- Mo4SSe7 (space group P3m1), -3.6% biaxial strain in the (0001) plane, other dimensions held: PBE+D3(BJ) mean distance to the nearest neighbour 2.484 Å, shortest distance from Se to its first shell of neighbours 2.502 Å, longest distance from Se to its first shell of neighbours 2.510 Å
- orthorhombic ordered Hf₀.₅Zr₀.₂₅Ti₀.₂₅O₂ (space group No. 21), +1.2% (001) biaxial strain: GGA-PBEsol longest distance from Zr to its first shell of neighbours 2.105 Å, strain normal to the (001) plane -1.470 %
- orthorhombic ordered Cd₀.₄Hg₀.₆Se₀.₄Te₀.₆ (space group No. 44), +3% (001) biaxial strain: GGA-PBE volume 34.9 Å³ per atom
- NaDyS2 (space group R-3m): PET-OMat-S (machine-learned potential) volume 22.9 Å³ per atom
- hexagonal C2 Si1 Zr1 (space group No. 186): TPSS hole mass (harmonic mean over directions) 0.741 m_e
- S4 Sc2 Zn1, free-standing 2D crystal: GGA-PBE (remark: doubtful) work function 6.57 eV
- cubic AlN (aluminum nitride) (space group No. 225): r²SCAN elastic Debye temperature 1223 K; vs experiment: AlN (hexagonal, P63mc): Debye temperature 950 K (from elastic constants, from polycrystalline elastic constants)
- rhombohedral ZnSnO₃ (zinc metastannate) (space group No. 155), -1.2% (0001) biaxial strain: HSE06@PBE calculated smallest direct gap 2.870 eV; vs experiment: unstrained ZnSnO3 (R-3): band gap 3.7 eV (powder, optical absorption)
- monoclinic Al1 In1 N3 Sc1 (space group No. 8), -2.4% (001) biaxial strain: PET-MAD-S 1.6+D3(BJ) (machine-learned potential) energy relative to the unstrained cell 16.72 meV/atom, mean in-plane stress, positive in tension -10.69 GPa
- InGa2B3N6 (space group P3m1), at 3 GPa: HSE06@PBE calculated band gap 1.68 eV
- Ta3NbC4 (space group C2/m): WC density of states within about 0.2 eV of the Fermi level 0.342 states/eV per atom
- monoclinic Ge1 Pd1 Pt3 Si3 (space group No. 6), -0.8% (001) biaxial strain: GGA-PBE calculated band gap 0.00 eV
- CoZnO2 (space group P3m1): rigid-ion Morse (force field) (remark: not the ground state) elastic constant C44 41.38 GPa
- hexagonal Au5 Na1 (space group No. 191): WC calculated band gap 0.00 eV
- CuInPI (space group I212121): GGA-PBEsol volume 26.3 Å³ per atom
- tetragonal Hf1 Ru2 Y1 (space group No. 123), at the lattice parameters of ScHfRu₂: GGA-PBE density of states within about 0.2 eV of the Fermi level 0.357 states/eV per atom, mean Fermi velocity 7.536 10⁵ m/s